formula & space group & system & measured & method & remark & volume [Å³ per atom] \\
\hline
Au3BiSe4 & I-42m & - & - & DFT-PBEsol & - & 27.0 \\
C$_{46}$H$_{54}$Si$_2$ & P$\bar{1}$ & pressure: 2 GPa & C46H54Si2 (P-1) at ambient pressure: volume = 9.48 Å³/atom (123 K, diffraction) & vdW-DF-C09 & - & 8.0 \\
Mn$_2$AlB$_2$ MAB phase & - & -2% axial strain in the [001] direction & unstrained Mn2AlB2 (Cmmm): volume = 9.35 Å³/atom (diffraction) & DFT-r2SCAN & - & 8.8 \\
ordered Sr$_3$As$_{1.5}$P$_{0.5}$ & Cm & - & - & DFT-PBEsol & - & 31.2 \\
ScHfSb & P4/nmm & - & - & revTPSS & - & 22.3 \\
FeNi$_9$Cu$_2$ & P4/mmm & -2.4% axial strain in the [001] direction & - & PET-OMat-S (machine-learned potential) & - & 10.9 \\
FeTi$_2$Si$_2$ & P4/mbm & - & - & DFT-r2SCAN & doubtful & 14.0 \\
alpha-Sn & Fd$\bar{3}$m & - & volume = 34.19 Å³/atom (diffraction) & DFT-r2SCAN & - & 35.4 \\
TaMoSi$_2$C$_4$ & P3m1 & - & - & DFT-PBEsol & - & 11.7 \\
wolframite-type NiMoO$_4$ & - & pressure: 10 GPa & - & DFT-r2SCAN & - & 10.0 \\
Mn5Ni & Pmmm & - & - & MEAM (force field) & - & 12.3 \\
Pb$_2$Ge$_3$C & P3m1 & - & - & r2SCAN+SOC & - & 24.3 \\
ilmenite CdSnO3 & R-3 & +1.2% uniaxial strain along [1-100] & - & DFT-PBEsol & - & 13.0 \\
Sc$_6$RuSe$_2$ & P$\bar{6}$2m & - & - & DFT-PBEsol & - & 19.4 \\
TaRh$_2$Al & P4/mmm & -2% axial strain in the [110] direction & - & DFT-r2SCAN & - & 14.3 \\
Ba$_2$Bi$_2$O$_5$ & Ima2 & -4.5% biaxial strain parallel to (001) & - & DFT-r2SCAN & - & 18.7 \\